Simulation summary

SrCa in R-3m, on the lattice of BaCa by PBEsol → ab-plane electron-phonon resistivity at 300 K 23.75 μΩ·cm, c-axis electron-phonon resistivity at 300 K 21.29 μΩ·cm, λe-ph 0.232, electronic mean free path ℓ at 300 K 12.04 nm
trigonal ordered Ga₀.₅Al₁.₅NP in P3m1, #156, (0001) biaxial strain, ε = +1.5% by vdW-DF2 → E_strain 4.473 meV atom⁻¹, average in-plane normal stress (+ tensile, − compressive) 2.896 GPa
orthorhombic TiMoGe in Pmmn, #59 by WC → electronic density of states near the Fermi level (within about 0.2 eV) 0.625 states/eV per atom
Sc3InN4 in Pmmm by PET-OMAD-S (machine-learned potential) → Hill-averaged shear modulus GH 129.5 GPa, E_VRH 318.3 GPa, Poisson's ratio from the Hill-averaged bulk and shear moduli 0.229, longitudinal wave velocity of the polycrystalline aggregate 8.173 km/s, speed of sound (shear waves, polycrystal) 4.845 km/s, θD from elastic constants 707.6 K
trigonal K₆O₂Te in P3̄1m, #162 by mBJ → calculated minimum direct band gap 3.517 eV
tetragonal Au₂ZnGeTe₄ in I4̄2m, #121 by PET-MAD-S 1.6 (machine-learned potential) → elastic stiffness c44 23.39 GPa, Poisson's ratio from the Hill-averaged bulk and shear moduli 0.362, longitudinal wave velocity of the polycrystalline aggregate 3.147 km/s, speed of sound (shear waves, polycrystal) 1.465 km/s, θD from elastic constants 158.0 K
monoclinic Ge₂SnTe₂S₂ in Cm, #8 by PBEsol → bulk modulus 41 GPa
tetragonal Cd₂YSi₂ in I4/mmm, #139 by PET-MAD-S 1.6 (machine-learned potential) → elastic stiffness c11 132.4 GPa, elastic stiffness c12 46.57 GPa, elastic stiffness c13 60.51 GPa, elastic stiffness c33 113.1 GPa, elastic stiffness c44 -1.39 GPa
GdCo3Pt2 in P6/mmm by HSE06 → net magnetization 2.30 μB per atom
rhombohedral ScRbO₂ in R3̄m, #166 by LDA → average volume per atom 15.7 Å3/atom; vs measured: ScRbO2 (P63/mmc): volume 14.63 Å³/atom (diffraction)
rhombohedral ordered Sr₂Ge₀.₅Sn₀.₅ in R3̄m, #166 by mTASK → electron band mass 0.51 m_0
trigonal Cd₅ZnSe₄Te₂ in P3m1, #156 by r2SCAN+rVV10 → average volume per atom 29.4 Å3/atom
tetragonal Sr₂IrH₅ in I4mm, #107 by HSE06 → heat of formation -0.69 eV/atom
monoclinic Ba₂CN₂Br₂ in C2/m, #12 by HSE06 → heat of formation -1.58 eV/atom
monoclinic ordered Sr₀.₇₅Ca₁.₂₅As in C2, #5 by PBEsol (remark: without LO-TO splitting) → top zone-centre optical mode 219 cm^-1
orthorhombic GeC in Imm2, #44 by LDA → frequency of the lowest Γ-point optical mode (negative values denote imaginary frequencies) 174.5 cm^-1
tetragonal Tl₂ZnF₄ in I4/mmm, #139 by rev-vdW-DF2 → calculated minimum direct band gap 3.621 eV
monoclinic ordered Ga₀.₇₅Al₀.₂₅P₀.₂₅Sb₀.₇₅ in Cm, #8, (010) biaxial strain, ε = -1% by PBEsol → average volume per atom 26.0 Å3/atom
L12 Pt₃In in Pm3̄m, #221, [001] axis strained by +3.6%, remaining dimensions unchanged by PET-OMat-S (machine-learned potential) → E_strain 14.89 meV atom⁻¹, uniaxial stress (tension positive) 7.664 GPa
rhombohedral In₃B₂AsSb₄ in R3m, #160 by PET-MAD-S 1.6 (machine-learned potential) → Hill-averaged shear modulus GH 27.31 GPa, E_VRH 70.11 GPa, elastic stiffness c11 83.01 GPa, elastic stiffness c12 28.93 GPa, elastic stiffness c13 35.57 GPa, elastic stiffness c33 133.8 GPa
tetragonal LaFe₂Si₂ in I4/mmm, #139 by PBEsol (remark: without LO-TO splitting) → top zone-centre optical mode 426 cm^-1
orthorhombic Ta₇Mo in Cmmm, #65, (010) biaxial strain, ε = -0.8% by WC → electronic density of states near the Fermi level (within about 0.2 eV) 1.186 states/eV per atom
Ni2SnSb in P-6m2, +2.4% biaxial strain in the (0001) plane, other dimensions held by LDA → electronic density of states near the Fermi level (within about 0.2 eV) 0.541 states/eV per atom, average electron speed at the Fermi level 6.167 10⁵ m/s
CaTe in F-43m, at 1.5 GPa by PBEsol → calculated minimum direct band gap 3.050 eV
anti-ThCr2Si2-type La₂BiO₂, (001) biaxial strain, ε = +0.8% by v2-sregTM → electronic density of states near the Fermi level (within about 0.2 eV) 0.164 states/eV per atom
orthorhombic ordered AlAs₀.₆Sb₀.₄ in Imm2, #44, (001) biaxial strain, ε = +3% by r²SCAN → average volume per atom 26.1 Å3/atom
tetragonal ordered Ga₀.₂Al₀.₈P in I4̄, #82 by GFN1-xTB (tight binding) → frequency of the lowest Γ-point optical mode (negative values denote imaginary frequencies) 117.0 cm^-1
spinel In₅AgS₈ by revTPSS (remark: doubtful: it includes the strain energy of another functional's geometry) → heat of formation -0.53 eV/atom
rhombohedral Al₂CO in R3̄m, #166, under 3 GPa by PBEsol (remark: doubtful) → c-axis phonon thermal conductivity κph at T = 300 K 16.33 W m⁻¹ K⁻¹
SnGeSi2O8 in Cmmm by sX-LDA → calculated minimum direct band gap 4.471 eV
CrB-type YGe, (001) in-plane biaxial strain of +1.6%, no out-of-plane cell relaxation by r²SCAN → calculated E_gap 0.00 eV; vs measured: unstrained YGe (Cmcm): band gap 0 eV (metallic, no gap)
orthorhombic Ba₄Au₂CuAgAs₄ in Imm2, #44 by PET-MAD-S 1.6 (machine-learned potential) → average volume per atom 27.0 Å3/atom